First-principles data

Crystal; Space group; Case; measured; Theory; Remark; Result
CeIr5; P6/mmm; at 20 GPa; -; LAK; -; average DOS within approximately ±0.2 eV of the Fermi level 1.035 states/eV per atom
ThGeSe; I4/mmm; -2.4% uniaxial strain along [100]; -; WC; -; average DOS within approximately ±0.2 eV of the Fermi level 0.179 states/eV per atom
T′-Pr2CuO4; I4/mmm; +1.6% biaxial strain in the (001) plane; unstrained Pr2CuO4 (I4/mmm): ordered moment 0.4 μB (for Cu, neutron diffraction); r²SCAN; -; "average DOS within approximately ±0.2 eV of the Fermi level 0.456 states/eV per atom; electron spin polarization in an energy window around E_F 82.99 %; max. atomic spin moment m_s 1.714 μB"
CaSn; Cmcm; -1% uniaxial strain along [001]; -; GGA-PBE; -; "average DOS within approximately ±0.2 eV of the Fermi level 0.493 states/eV per atom; elastic strain energy 0.660 meV per atom; uniaxial stress σ (positive in tension) -0.622 GPa"
NiAg; Pm-3m; -; -; GGA-PBEsol; doubtful; "average DOS within approximately ±0.2 eV of the Fermi level 1.199 states/eV per atom; electron spin polarization in an energy window around E_F -53.54 %"
InBAsBi; R3m; -; -; RPBE+D3; -; average DOS within approximately ±0.2 eV of the Fermi level 0.054 states/eV per atom
Sr2NbTiO6; P4/mmm; +1% biaxial strain in the (001) plane; -; PW91; -; average DOS within approximately ±0.2 eV of the Fermi level 0.218 states/eV per atom
TiSi2; Fm-3m; -; -; LDA; -; "average DOS within approximately ±0.2 eV of the Fermi level 1.088 states/eV per atom; average Fermi velocity 3.404 10⁵ m/s; max. atomic spin moment m_s 0.000 μB"